Compound	Space group	System	Functional	Remark	Result	observed
tetragonal SnSeS	P4/mbm	-	PBEsol	-	calculated band gap 0.00 eV	SnSeS (alloy, P-3m1): band gap = 1.59 eV (nanostructure, diffuse reflectance)
cubic Co4RhTa	F-43m	-	HSE06	doubtful	formation energy per atom -0.24 eV atom⁻¹	-
hexagonal AlW2NbC2	P6_3/mmc	-	SevenNet-l3i5 (machine-learned potential)	-	formation energy per atom -0.15 eV atom⁻¹	-
spinel Ni2GeO4	-	uniaxial strain ε = +3% along [110]	HSE06	-	mass per unit volume 5.986 g/cm3; avg. NN distance r_NN 1.857 Å; smallest first-neighbour distance of germanium 1.777 Å; maximum first-shell bond length around germanium 1.784 Å; average lateral strain -0.886 %	-
PbCd3S3Te	R3m	-	MACE-MPA-0 (machine-learned potential)	without LO-TO splitting	top zone-centre optical mode 247 cm^-1	-
monoclinic Sc4S4TeSe	C2/m	-	HSE06+D3	-	calculated lowest direct bandgap 2.132 eV	-
tetragonal FeTi2	I4/mmm	+1.5% (110) biaxial strain	EAM (force field)	doubtful: it relaxed to a cell whose proportions differ from the given one's by over 8%	mean atomic volume 15.4 Å^3/atom	-
Cd2Mn2SeTe3	P3m1	on the lattice of Cd2Zn2SeTe3	PBEsol+DMFT	-	calculated band gap 1.55 eV	-
trigonal Eu2H3I	P-3m1	-	WC	-	maximum site-projected spin moment 6.808 μB	-
HgPbS2	P-4m2	-	r2SCAN+rVV10	-	calculated band gap 0.69 eV	-
rhombohedral PbLa2CaO6	R-3	-	HSE06	-	calculated band gap 4.22 eV	-
rhombohedral CuGdSTe	R-3m	-	PBEsol	-	maximum site-projected spin moment 6.749 μB	-